Simulation summary

## BiPSb2Sc4 (space group P-3m1, no. 164)
MACE-MPA-0 (machine-learned potential) results
formation energy per atom: -0.98 eV/atom

## CrFeO6Sr4 (space group C2/m, no. 12), -1.6% [001] uniaxial strain
PBEsol results
magnetic moment: 0.13 Bohr magnetons per atom

## AlCu4GaMnZn (space group P4/mmm, no. 123), same cell size and shape as MnCu4ZnInGa
LDA results
D(E) averaged from about 0.2 eV below to about 0.2 eV above EF: 0.377 states/eV per atom
spin polarization near EF: -19.30 %
maximum local spin moment: 3.178 μ_B

## Ir5MoRuTa (space group Pmm2, no. 25)
BLYP results
remark: doubtful: it includes the strain energy of another functional's geometry
formation energy per atom: -0.39 eV/atom

## AlCo4Mn3 (space group Cmmm, no. 65), Cmmm ordering, 42% unlike pairs
PBEsol+DMFT results
calculated energy band gap: 0.00 eV

## CaCoIn (space group Pnma, no. 62), at 0.5 gigapascals
r2SCAN results
mean atomic volume: 20.5 Å3/atom

## BS (space group Fmm2)
HSE06+D3 results
calculated energy band gap: 3.06 eV
expt.: BS (rhombohedral layered r-BS, R-3m): band gap = 3.1 eV (powder, 300 K, UV-visible absorption spectroscopy)

## Si2H6Cl5SeTa (space group Cmc21)
HSE06+D3 results
density ρ: 2.603 g/cc
mean NN distance: 1.865 angstrom
a-axis lattice constant: 8.423 angstrom
unit-cell parameter b: 13.26 angstrom
cell parameter along the c axis: 11.41 angstrom
average nearest-neighbor distance at the 3-coordinate Si site: 1.474 angstrom

## Cr2N4Ti3 (space group C2/m, no. 12), at 4 gigapascals
PBEsol results
mean atomic volume: 9.4 Å3/atom

## NpSeO5, sheet
PBEsol results
maximum local spin moment: 0.767 μ_B

## InMg2NaSe4 (space group Aem2, no. 39)
PET-MAD-S 1.6+D3(BJ) (machine-learned potential) results
transverse sound velocity vt of the polycrystalline aggregate: 1.791 km/s
θD from elastic constants: 198.4 K

## In7Zn5 (space group Pmm2, no. 25)
r2SCAN results
calculated energy band gap: 0.00 eV

## AlB4Mn2Mo (space group Pmmm, no. 47)
PBEsol results
bulk elastic modulus: 233 GPa

## C18H14O2Se2 (space group P-1, no. 2), (001)-plane biaxial strain: +1.5%
AK13 results
hole conductivity effective mass (directional harmonic mean): 2.280 m0

## Hf2O8SiTi (space group Cmm2, no. 35)
LDA results
remark: doubtful
electron band mass: 1.30 m0

## GeHfMg2O6 (space group R3, no. 146), R3 ordering, 100% unlike pairs
r2SCAN results
mean atomic volume: 10.4 Å3/atom

## C4H6N6S3 (space group C2/c, no. 15)
PBEsol+D3(BJ) results
remark: doubtful: it includes the strain energy of another functional's geometry
formation energy per atom: -0.17 eV/atom

## O6PbV2 (space group P-31m, no. 162)
MACE-MPA-0 (machine-learned potential) results
bulk elastic modulus: 95 GPa
expt.: O6PbV2 (Pnma): bulk modulus = 86.1 GPa (synchrotron powder X-ray diffraction under pressure in neon)

## NiGeO3 (space group R32), R32 order with 75% unlike pairs
Hartree-Fock results
magnetic moment: 0.40 Bohr magnetons per atom

## Al5Ir3Pt2 (space group P4/mmm, no. 123), under biaxial strain of +2% in the (001) plane, other dimensions fixed
vdW-DF-C09 results
calculated energy band gap: 0.00 eV

## As7B6Sc (space group R3, no. 146)
GFN1-xTB (tight binding) results
remark: without LO-TO splitting
highest optical phonon frequency at Γ: 731 cm⁻¹

## Cl6FeInMg (space group P312, no. 149)
PBEsol results
mean atomic volume: 23.1 Å3/atom

## FeCo2Ni2 (space group R3m), +1.5% biaxial strain in the (0001) plane
HSEsol results
remark: doubtful: the cells may be in different spin or electronic states, so their differences needn't come from the stated change
magnetic moment: 1.71 Bohr magnetons per atom

## Bi3O16SbV4 (space group P2, no. 3), (100)-plane biaxial strain: -0.8%
revM06 results
calculated lowest direct bandgap: 4.846 eV